Within PBE0, antifluorite beryllium carbide is found to have a calculated minimum direct band gap of 5.85 eV.
Within HSE06+D3, K2SiO3 (P21/c) is found to have a calculated minimum direct band gap of 5.76 eV.
Within GGA-PBE, Na3As-type sodium antimonide is found to have a calculated minimum direct band gap of 0.39 eV. When it is measured, the band gap is 1.1 eV (hexagonal, Na3As type, n-type).
Rb2TeI6 (Fm-3m) was studied in vdW-DF-cx, where its calculated minimum direct band gap equals 1.48 eV.
TlAsSe2 (P21/c) (structure from r2SCAN with the rVV10 vdW correction) was studied in CAM-B3LYP, where its calculated minimum direct band gap equals 3.88 eV.
strontium germanate (Pm-3m) was studied in HSE06+D3, where its calculated minimum direct band gap equals 3.17 eV. In the lab, SrGeO3 (Pm-3m) shows a smallest direct gap of 3.5 eV (cubic perovskite).
Within QSGW with the vertex, tetragonal strontium molybdate (based on the r2SCAN crystal structure) is found to have a calculated minimum direct band gap of 6.91 eV.
tetragonal thallium monosulfide (I4/mcm) was studied in HSEsol, where its calculated minimum direct band gap equals 1.33 eV. In experiments on TlS (TlS II, α-NaFeO2 type, R-3m), the optical gap is 1.0 eV (298 K, metastable high-pressure phase, measured at ambient pressure; approximate, ±0.1 eV, optical absorption).
hübnerite (manganese tungstate) (structure optimized with r2SCAN+U) was studied in CAM-B3LYP, where its calculated minimum direct band gap equals 6.48 eV.
Within QSGW with the vertex, orthorhombic silicon diselenide (structure from r2SCAN with the rVV10 vdW correction) is found to have a calculated minimum direct band gap of 3.84 eV.
Within rev-vdW-DF2, LBO (LiB3O5) (Pna21) is found to have a calculated minimum direct band gap of 6.38 eV. As measured, it has a band gap of 7.75 eV (298 K, direct).
ZrBa2S4 (I4/mmm) was studied in B3LYP, where its calculated minimum direct band gap equals 2.09 eV.
Within RPBE, cesium hexafluorohafnate (P-3m1) is found to have a calculated minimum direct band gap of 6.94 eV.
indium(III) bromide (C2/m) was studied in B3LYP (remark: it relaxed far from the starting structure), where its calculated minimum direct band gap equals 4.16 eV.
cubic boron arsenide (F-43m) (based on the r2SCAN crystal structure) was studied in HSE06 with spin-orbit coupling, where its calculated minimum direct band gap equals 3.89 eV. When it is measured, the smallest direct gap is 4.12 eV (298 K, ellipsometry).
La3CuO2S3 (Pnma) (on the r2SCAN structure) was studied in CAM-B3LYP, where its calculated minimum direct band gap equals 4.66 eV.
Within B3LYP, jeppeite (potassium hexatitanate) is found to have a calculated minimum direct band gap of 4.78 eV. As measured, K2Ti6O13 (C2/m) has a band gap of 3.5 eV (powder).
Within optB86b-vdW, marcasite-type ruthenium diphosphide (Pnnm) is found to have a calculated minimum direct band gap of 0.96 eV.
strontium peroxide (I4/mmm) was studied in HSE06+D3, where its calculated minimum direct band gap equals 4.55 eV.
Within r²SCAN, Cs4GeP4Se12 (Pca21) is found to have a calculated minimum direct band gap of 1.71 eV.
weissbergite (TlSbS2) (P-1) was studied in HSE (remark: it relaxed far from the starting structure), where its calculated minimum direct band gap equals 2.17 eV. When it is measured, the smallest direct gap is 1.69 eV (300 K, reflectivity).
ZnSm2BaO5 (Pnma) was studied in r2SCAN0 (remark: 4f levels left out), where its calculated minimum direct band gap equals 5.65 eV.
Within r2SCANh, tetragonal red lead (based on the r2SCAN crystal structure) is found to have a calculated minimum direct band gap of 2.18 eV.
InCdCsTe3 (C2/c) (structure from r2SCAN with the rVV10 vdW correction) was studied in HSE, where its calculated minimum direct band gap equals 2.11 eV. As measured, it has a band gap of 1.78 eV (monoclinic).
Within revPBE, 6H-B phase of NiBa3Sb2O9 is found to have a calculated minimum direct band gap of 0.21 eV.
defect chalcopyrite mercury gallium selenide (structure from r2SCAN with the rVV10 vdW correction) was studied in r2SCANh, where its calculated minimum direct band gap equals 1.95 eV. In experiments on it, the smallest direct gap is 1.95 eV (thiogallate, 300 K, optical).
rock salt strontium telluride was studied in r2SCAN+D3, where its calculated minimum direct band gap equals 2.87 eV. Experiment gives it a smallest direct gap of 3.6 eV (optical spectroscopy).
Within LC-ωPBE, altaite (lead telluride) (structure from r2SCAN with the rVV10 vdW correction) is found to have a calculated minimum direct band gap of 4.80 eV. In the lab, it shows a smallest direct gap of 0.32 eV (rocksalt, 300 K, direct).
Ti3O5(OH)2 (C2/m) (on the r2SCAN+rVV10 structure) was studied in DD-RSH-CAM, where its calculated minimum direct band gap equals 6.47 eV. As measured, Ti3O5(OH)2 (layered trititanate, C2/m) has a band gap of 3.65 eV (nanostructure, UV-vis diffuse reflectance).
1T-TiS2 (P-3m1) was studied in HSEsol, where its calculated minimum direct band gap equals 1.05 eV.
Within rVV10, Ta2K3AsS11 (Cc) is found to have a calculated minimum direct band gap of 1.81 eV. As measured, Ta2K3AsS11 (Cc) has an optical gap of 2.21 eV (powder, electronic absorption spectroscopy).
Within MS2, β-germanium nitride (P63/m) is found to have a calculated minimum direct band gap of 2.39 eV.